- InGaAl2P2Sb2 (P2), +2.4% biaxial strain in the (001) plane: HSE06 theoretical minimum vertical band gap 0.793 eV, total energy per atom referenced to zero strain 9.034 meV per atom, ⟨σ_∥⟩ (tension positive) 2.279 GPa
- BaBiPO6 (P312): HSE06 theoretical minimum vertical band gap 3.029 eV
- C2SiTi (Pmn21): HSE06 theoretical minimum vertical band gap 1.989 eV
- Cu4GeHg2S8Si (Pm), +0.5% uniaxial strain along [100]: CAM-B3LYP theoretical minimum vertical band gap 4.275 eV
- InO3Sc (R3c): LDA theoretical minimum vertical band gap 3.034 eV
- Lu2O5Si (I41/amd), on the lattice of Sc2SiO5: optB88-vdW theoretical minimum vertical band gap 2.778 eV; vs expt.: unstrained Lu2O5Si (C2/c): optical gap = 6.6 eV (8 K)
- ordered In0.2Al0.8P (I-4): r2SCAN theoretical minimum vertical band gap 2.424 eV
- Br4I2K2LiSc (I4/m), +0.75% biaxial strain in the (110) plane: DD-r2SCANH theoretical minimum vertical band gap 5.491 eV